Benchmark for NaFe2(HPO4)(PO4) (P-1)

Volume: expt.: 12.91 Å³/atom (293 K, diffraction) | calculated: r²SCAN+U 13.13 Å³/atom